formula & space group & system & experimental value & method & remark & result \\
\hline
trigonal Se & No. 154 & -1.6% equibiaxial strain in (10-10) & unstrained Se (hexagonal selenium, P3121): band gap 1.8 eV (quoted experimental value) & r²SCAN+D4 & - & calculated band gap 1.27 eV \\
ordered In0.25Al0.5Ga0.25As0.75Sb0.25 & No. 1 & - & - & DFT-PBEsol & - & mean electron mass 0.04 electron masses \\
IrPd2Ni5Si8 & No. 6 & +1.5% [100] uniaxial strain & - & DFT-PBE & - & volume 13.3 Å³ per atom \\
In2GaSb3 & No. 6 & +1.5% [001] uniaxial strain & - & DFT-PBE & - & lattice constant a 7.942 Å; lattice constant b 4.577 Å; lattice constant c 11.42 Å; density 5.316 g/cm³; mean distance to the nearest neighbour 2.783 Å; shortest distance from In to its first shell of neighbours 2.828 Å \\
Al4PAs3 & Amm2 & - & - & DFT-PBE & - & calculated band gap 1.33 eV \\
AlB5As6 & No. 6 & - & - & rev-vdW-DF2 & - & mean distance from the As site to its first shell of neighbours 2.114 Å \\
Fe3Co6InAl2 & No. 71 & -3.6% equibiaxial strain in (001) & - & DFT-PBEsol & - & density of states within about 0.4 eV of the Fermi level 0.517 states/eV per atom; spin polarisation near the Fermi level -15.66 %; largest spin moment on one atom 2.690 μB; mean in-plane stress, positive in tension -17.57 GPa \\
Ti3CoPd2Ge3 & Amm2 & +1% uniaxial strain along [001] & - & DFT (r2SCAN) & - & volume 14.9 Å³ per atom \\
Sr2Ti2P2OF2 & No. 139 & - & - & DFT (r2SCAN) & - & energy of formation -2.66 eV per atom \\
Pt2Cu3Al5 & No. 123 & -1.5% equibiaxial strain in (001) & - & DFT (r2SCAN) & - & volume 13.5 Å³ per atom \\
ordered Si0.5Sn0.5 & No. 225 & +0.75% equibiaxial strain in (001) & - & GFN1-xTB (tight binding) & - & energy relative to the unstrained cell 2.078 meV/atom; mean in-plane stress, positive in tension 2.115 GPa \\
1T-PtSe2 & - & - & - & DFT (LDA) & - & density of states within about 0.2 eV of the Fermi level 0.220 states/eV per atom; mean Fermi velocity 3.585 10⁵ m/s \\
rock-salt InN & Fm-3m & -1.5% biaxial strain in the (001) plane & unstrained InN (P63mc): volume 15.39 Å³/atom (diffraction) & DFT-PBE & - & volume 13.0 Å³ per atom \\
AlVO4 & I-4m2 & +0.5% biaxial strain in the (100) plane & - & PW91 & - & hole mass (harmonic mean over directions) 1.957 m_e; energy relative to the unstrained cell 0.522 meV/atom; mean in-plane stress, positive in tension 1.586 GPa \\
W2Mo & No. 164 & (0001) in-plane biaxial strain of +1.5%, no out-of-plane cell relaxation & - & DFT-PBE & - & calculated band gap 0.00 eV \\
Ni3Cu4Al5 & No. 35 & - & - & SevenNet-0 (machine-learned potential) & doubtful: it relaxed to a cell whose proportions differ from the given one's by over 8% & energy of formation -0.16 eV per atom \\